Computed values

Within LDA, trigonal VMo4S4Se6 (P3m1, trigonal) is found to have a total magnetic moment per atom of 0.00 Bohr magnetons per atom. Cu6Sn (R-3m) (+2.25% biaxial strain in the (10-10) plane) was studied in AM05, where its average DOS within approximately ±0.2 eV of the Fermi level equals 0.299 states/eV per atom. Within HSE06, tetragonal MgZnC (magnesium zinc carbide) (P4_222, tetragonal) is found to have a median of the energy distribution of optical transitions of 5.342 eV and a ΔE vs. F-43m order of 72.39 meV/atom. Within PBEsol, La3Cu3Bi4 (I-43d) is found to have a theoretical bandgap of 0.28 eV. monoclinic MgCu2SiSSe3 (Cm, monoclinic) was studied in MS2, where its hole effective mass (harmonic mean over directions) equals 0.540 m_e. Within PET-OMat-S (machine-learned potential), V2Cr2Al5 (Immm) (+1% biaxial strain in the (001) plane) is found to have an energy difference ΔE with respect to the unstrained lattice of 1.985 meV/atom and an average in-plane normal stress (+ tensile, − compressive) of 2.224 GPa. Within r2SCAN, monoclinic Pb3HgSSe3 (Pm, monoclinic) is found to have a formation energy from the elements of -0.44 eV/atom. Within PBEsol, YPt2Ge2 (P4/nmm) (at 3 GPa) (remark: without LO-TO splitting) is found to have a highest Γ-point phonon frequency of 277 cm-1. Within r2SCAN+D3(BJ), monoclinic Sr2CaBr6 (strontium calcium bromide) (C2/m, monoclinic) (-0.75% uniaxial deformation along [001]) is found to have a volume of 33.8 Å^3/atom. Within SevenNet-l3i5 (machine-learned potential), hexagonal lutetium trichloride (LuCl3) (P6_3/m, hexagonal) (in the unit cell of NpCl3) is found to have a C11 of 28.00 GPa, a C12 of 8.59 GPa, a C13 of 35.43 GPa, a C33 of 32.83 GPa and a C44 of 13.65 GPa. Within r2SCAN, orthorhombic SnPbTi2O6 (tin lead titanium oxide) (Amm2, orthorhombic) is found to have a volume of 12.7 Å^3/atom. Within r2SCAN, trigonal NbMoTe4 (niobium molybdenum telluride) (P-3m1, trigonal) ((0001) biaxial strain, ε = +2%) is found to have an average DOS within approximately ±0.4 eV of the Fermi level of 0.429 states/eV per atom. Hf4ZrTiS2Se10 (P1) (+3% biaxial strain in the (001) plane) was studied in HSE06+D3(BJ), where its theoretical bandgap equals 1.03 eV. Within SevenNet-l3i5 (machine-learned potential), orthorhombic intermetallic TaCoNi2 (Pmmn, orthorhombic) is found to have a volume of 12.2 Å^3/atom. hexagonal intermetallic ZnPd2In (P6_3/mmc, hexagonal) was studied in PET-OMat-S (machine-learned potential), where its volume equals 18.0 Å^3/atom. trigonal Ta2CrGe3C6 (P3m1, trigonal) (in the unit cell of Ta2TiGe3C6) was studied in r2SCAN, where its average distance from each atom to its closest neighbor equals 2.018 Å and its mean distance d_avg of the 4 nearest atoms from the Cr site equals 2.006 Å. Within PET-MAD-S 1.6 (machine-learned potential), cubic Ba2GaTaO6 (barium gallium tantalum oxide) (Fm-3m, cubic) is found to have a Voigt–Reuss–Hill shear modulus of 96.98 GPa, an E_VRH of 243.2 GPa, a C11 of 260.1 GPa, a C12 of 116.8 GPa, a C44 of 118.8 GPa and a νH of 0.254. Within r2SCAN, body-centered cubic elemental potassium is found to have a theoretical bandgap of 0.00 eV. In the lab, it shows a band gap of 0 eV (a metal, no gap). Within HSE06, LuAlH6 (R-3m) (at 6 GPa) is found to have a volumetric change of -6.492 %. tetragonal CsLaSn2O6 (cesium lanthanum tin oxide) (P4/mmm, tetragonal) (-0.5% uniaxial deformation along [001]) was studied in PBEsol, where its conduction-band effective mass equals 0.18 m_e. Within PBEsol+DMFT, cubic intermetallic ZrRuCoMg (F-43m, cubic) is found to have a theoretical bandgap of 0.00 eV. Within PET-OMat-S (machine-learned potential), tetragonal intermetallic Pt3Ni5 (I-4m2, tetragonal) is found to have a compression modulus of 209 GPa. Within MGGAC, ScAl4N5 (Immm) (-3.6% biaxial strain in the (001) plane) is found to have a hole effective mass (harmonic mean over directions) of 0.570 m_e and a median of the energy distribution of optical transitions of 10.26 eV. trigonal Ba3CaSn2O9 (barium calcium tin oxide) (P-3m1, trigonal) ((10-10) biaxial strain, ε = -1%) was studied in r2SCAN, where its average DOS within approximately ±0.4 eV of the Fermi level equals 0.823 states/eV per atom, its energy difference ΔE with respect to the unstrained lattice equals 2.054 meV/atom and its average in-plane normal stress (+ tensile, − compressive) equals -1.930 GPa.